We ran PBE+D4 on GaP (P6₃/mmc) and found that its bulk modulus is 96 GPa. Experiment gives GaP (F-43m) a bulk modulus of 88.7 GPa. When Sn₂GeSiO₈ (Cmmm) is calculated with DFT (PBEsol), the bulk modulus is 226 GPa. We ran SevenNet-l3i5 (machine-learned potential) on HfZrN2 (Cm) and found that its bulk modulus is 252 GPa. When TaNbN2 (Imm2) is calculated with DFT (PBEsol), the bulk modulus is 351 GPa. When Ni (I4/mmm) is calculated with DFT (PBE), the bulk modulus is 198 GPa. Measurements on Ni (Fm-3m) find a bulk modulus of 186 GPa (300 K). We ran MACE-MPA-0 (machine-learned potential) on Sr₂TiZnO₆ (P4/mmm) and found that its bulk modulus is 119 GPa. When In₂AlP₂As (P3m1) is calculated with r2SCAN meta-GGA, the bulk modulus is 70 GPa. We ran SevenNet-0 (machine-learned potential) on SnGeSi₂O₈ (Pm) and found that its bulk modulus is 245 GPa.